Simulation summary

- GaN in R3m, #160, pressure: 2.5 GPa: r2SCAN+D4 calculated band gap 2.32 eV; vs observed: GaN (P63mc) at ambient pressure: band gap 3.39 eV (bulk)
- CuAu-ordered CuInS2: DFT-HSE06 calculated band gap 1.17 eV; vs observed: CuInS2 (chalcopyrite, I-42d): band gap 1.55 eV (direct)
- orthorhombic BaSi2 in Pnma, -2% uniaxial strain along [010]: CAM-B3LYP calculated band gap 4.18 eV; vs observed: unstrained BaSi2 (Pnma): band gap 1.24 eV (diffuse reflectance)
- Sr3Ca2Bi2O2 in P-4m2: r2SCAN0 calculated band gap 2.12 eV
- Sc2SiGeO7 in Cm, #8: HSE03 calculated band gap 6.18 eV
- CdCu in P4/mmm: DFT-r2SCAN calculated band gap 0.00 eV
- pyrite-type MgO2: DFT-HSE06 calculated band gap 6.29 eV; vs observed: MgO2 (Pa-3): optical gap 4.41 eV (nanostructure, UV-Vis absorption)
- Zn8S6TeSe in Pm, #6: DFT-r2SCAN calculated band gap 2.29 eV
- AgCu2AuSn2 in I4mm, #107, [110]–[001] shear strain: +1.8%: DFT-HSE06 calculated band gap 0.00 eV
- Cu3SbS4 in P-43m, #215: DFT-PBEsol calculated band gap 0.00 eV; vs observed: Cu3SbS4 (famatinite, I-42m): band gap 0.74 eV (298 K)
- wurtzite BP: DFT-HSE06 calculated band gap 1.72 eV; vs observed: BP (F-43m): band gap 2.0 eV (298 K)
- Pb2Ge3SeTe4 in Imm2, #44: HISS calculated band gap 0.80 eV
- r-BN: DFT-HSE06 calculated band gap 5.38 eV; vs observed: optical gap 5.95 eV (3-layer polytype, 8 K, micro-photoluminescence)
- Fe4Ir in I4/m, #87, uniaxial strain ∥ [110]: +3%: DFT-HSE06 calculated band gap 0.00 eV
- ScIr2AuB2 in Cmmm: DFT-HSE06 calculated band gap 0.00 eV
- Al4PAs3 in Amm2, #38: SCAN0 calculated band gap 2.84 eV
- Ba2NH in R3m, #160: DD-RSH-CAM calculated band gap 2.60 eV
- CdHg2Zn2Se5 in I-4m2, #119, (001) biaxial strain, ε = -1%: DFT-r2SCAN calculated band gap 0.43 eV
- Mg2Si in Fm-3m, #225, pressure: 3 GPa: DFT-PBEsol (remark: doubtful: the gap is so narrow that the bands may be crossed or inverted) calculated band gap 0.05 eV; vs observed: Mg2Si (Fm-3m) at ambient pressure: band gap 0.8 eV (approximate value)
- BaAu2InS4 in I222, #23: r2SCAN+SOC calculated band gap 0.00 eV
- RbAuC2 in P4/mmm, #123, uniaxial strain ∥ [001]: -3%: DFT-HSE06 calculated band gap 2.69 eV
- Ta2GeSi3 in Amm2, #38: DFT-HSE06 calculated band gap 0.00 eV; vs observed: TaGe0.5Si1.5 (alloy): band gap 0 eV (metallic, no gap)
- InGa3N2As2 in R3m, #160: DFT (LDA) calculated band gap 0.00 eV
- MgHg3SeSTe2 in Pm, #6: mBJ calculated band gap 0.54 eV
- rhombohedral Al4C3, -1.5% strain along [1-100], no Poisson relaxation: DFT-HSE06 calculated band gap 2.04 eV; vs observed: unstrained Al4C3 (R-3m): band gap 2.3 eV (single crystal, optical absorption)
- MgGeN2 in R3m, #160: SCAN0 calculated band gap 2.39 eV; vs observed: MgGeN2 (Pna21): band gap 4.28 eV (film, optical transmittance)
- HgZnSe2 in Pna21, #33: DFT-HSE06 calculated band gap 1.01 eV
- InAl3N2As2 in P3m1, #156, (11-20)-plane biaxial strain: +1%, cell clamped out of plane: vdW-DF2 calculated band gap 0.00 eV
- Sr2MoO5 in C2, at 6 GPa: DFT-r2SCAN calculated band gap 3.30 eV
- SrNiSn2Ge in I4mm, #107: DFT-HSE06 calculated band gap 0.00 eV
- In2Ni2Te in P-6m2, #187: DFT-HSE06 calculated band gap 0.00 eV
- Sr2Sb2O2S3 in C2/m, #12, (001) biaxial strain, ε = +2.4%: DFT-HSE06 calculated band gap 1.58 eV; vs observed: unstrained Sr2Sb2O2S3 (P21/c): band gap 2.44 eV (powder, diffuse reflectance)